| compound | space group | system | method | formation energy [eV per atom] | experimental value |
|---|---|---|---|---|---|
| tetragonal calcium nickel silicide (CaNiSi3) | No. 107 | - | DFT (r2SCAN) | -0.49 | - |
| monoclinic C6H10S | No. 15 | - | r²SCAN+D4 | -0.02 | - |
| Zn4Se3S | P-43m | - | hybrid DFT (HSE06) | -0.89 | - |
| tetragonal cesium cadmium tin telluride (Cs2CdSnTe4) | No. 121 | - | r²SCAN+rVV10 | -0.82 | - |
| LiNbO3-type magnesium titanium trioxide | - | - | DFT (r2SCAN) | -3.22 | MgTiO3 (geikielite, rhombohedral, R-3): formation enthalpy = -1573 kJ/mol, or -3.2601 eV/atom (298 K) |
| orthorhombic Nb6Mo5Rh intermetallic | No. 71 | - | DFT (r2SCAN) | -0.20 | - |
| rhombohedral Al2CS | No. 166 | - | DFT (r2SCAN) | -0.73 | - |
| Rb2Ge2Se5 | C2/c | - | r²SCAN+rVV10 | -0.81 | - |
| hexagonal sodium calcium aluminum arsenide (Na3Ca3AlAs4) | No. 186 | - | DFT (r2SCAN) | -1.05 | - |
| orthorhombic Dy3Co6Sn5 intermetallic | No. 71 | - | DFT (r2SCAN) | -0.34 | - |
| orthorhombic dilithium cuprate (Li2CuO2) | No. 71 | - | r²SCAN+U | -1.61 | formation enthalpy = -778.2 kJ/mol (powder, 298 K, oxide melt drop solution calorimetry) |
| Rb2HgSnSe4 | I-42m | - | DFT (r2SCAN) | -0.88 | - |
| cubic yttrium titanium silicide (YTiSi) | No. 216 | - | DFT (r2SCAN) | -0.40 | - |
| Mg3Si2O5(OH)4 | P31m | - | DFT (r2SCAN) | -2.43 | Mg3Si2O5(OH)4 (serpentine): formation enthalpy = -2.5128 eV/atom (298 K) |
| Ti3WC4 | R-3m | - | DFT (r2SCAN) | -0.75 | - |
| monoclinic hafnium triselenide (HfSe3) | No. 11 | - | DFT (r2SCAN) | -1.16 | - |
| monoclinic barium magnesium aluminum nitride (BaMg2Al2N4) | No. 8 | - | DFT (r2SCAN) | -1.20 | - |
| orthorhombic Mn3Pd5 intermetallic | No. 65 | - | revTPSS | -0.31 | - |
| tetragonal Nb3Be2 intermetallic | No. 127 | - | DFT (r2SCAN) | -0.15 | - |
| orthorhombic zinc tantalate (ZnTa2O6) | No. 44 | - | DFT (r2SCAN) | -2.75 | - |
| orthorhombic sodium strontium vanadium oxide (NaSrVO4) | No. 63 | - | DFT (r2SCAN) | -2.81 | - |
| As2TeSe2 | C2/m | - | DFT (r2SCAN) | -0.08 | - |
| Magnéli phase Ti5O9 | - | - | hybrid DFT (HSE06) | -3.16 | formation enthalpy = -4319.5 kJ/mol (298 K) |
| FeIr8 | I4/mmm | - | DFT (r2SCAN) | -0.03 | - |
| cubic V6GeP | No. 200 | - | DFT (r2SCAN) | -0.55 | - |
| pyrite-type palladium dinitride | - | - | DFT (r2SCAN) | 0.42 | - |
| monoclinic sodium iron oxide (Na3FeO3) | No. 14 | - | DFT (r2SCAN) | -1.67 | - |
| cubic mercury zinc sulfide (Hg3ZnS4) | No. 215 | - | DFT (r2SCAN) | -0.39 | - |
| SmAgF4 | P-6 | - | DFT (r2SCAN) | -3.38 | - |
| CaCo12B6 | R-3m | no spin | DFT (r2SCAN) | -0.12 | - |
| IrB3 | P63/mmc | - | DFT (r2SCAN) | -0.02 | - |
| tetragonal sodium silver aluminum selenide (NaAgAl2Se4) | No. 82 | - | DFT (r2SCAN) | -0.97 | - |